Simulation summary

compound  symmetry  system  theory  remark  result  measured
ordered Al$_{0.5}$Ga$_{1.5}$S$_{3}$  P1  -  B3LYP  -  cell volume per atom 23.5 Å³/atom  -
MgTe (magnesium telluride)  Pmmn  -  r2SCAN  -  cell volume per atom 36.1 Å³/atom  MgTe (P63mc): volume = 33.00 Å³/atom (diffraction)
VCuAl2  P4/mmm  -  HSE06  -  ΔE$_{f}$ -0.32 eV atom⁻¹  -
HfVInC  P$\bar{3}$m1  -  PBEsol  -  ΔE$_{f}$ -0.56 eV atom⁻¹  -
TiRu3RhAl3  Amm2  -  BLYP  -  density of states within about 0.2 eV of the Fermi energy 0.500 states/eV per atom  -
ordered Cd$_{0.5}$Hg$_{0.25}$Zn$_{0.25}$Se$_{0.75}$S$_{0.25}$  Pmm2  -2.4% biaxial strain in the (001) plane  PET-MAD-S 1.6 (machine-learned potential)  without LO-TO splitting  highest-frequency Γ mode without LO–TO splitting 274 cm-1  -
Ga2S3  Imm2  -  HSE06  -  computed energy band gap 2.64 eV  Ga2S3 (Cc): band gap = 2.8 eV
NiSi (nickel monosilicide)  Pmmn  on the lattice of NiAl  r2SCAN  -  computed energy band gap 0.00 eV  unstrained NiSi (Pnma): band gap = 0 eV (a metal, no gap)
Na$_{2}$ScInCl$_{6}$  R3  -  B3PW91  -  computed minimum direct band gap 4.373 eV  -
Ga$_{2}$NAs  P$\bar{4}$m2  -  PBEsol  without LO-TO splitting  highest-frequency Γ mode without LO–TO splitting 502 cm-1  -
WPt  Pmma  -  MS-PBEl  -  cell volume per atom 15.0 Å³/atom  -
ordered Zr$_{0.5}$Ti$_{0.5}$Al$_{3}$  P4/mmm  -  r2SCAN  -  ρ 3.839 g/cm^3; nearest-neighbor distance averaged over all atoms 2.808 Å; lattice parameter along the a axis 4.022 Å; c-axis length 8.046 Å; average Zr-site bond length (12 nearest neighbors) 2.877 Å  -